## Ge5STe4 (space group I4/mmm)
PET-MAD-S 1.6 (machine-learned potential) results
atomic volume: 25 Å3/atom

## rock-salt CaO (space group Fm-3m)
rigid-ion Morse (force field) results
atomic volume: 14 Å3/atom
experiment: volume 13.95 Å³/atom (298 K, diffraction)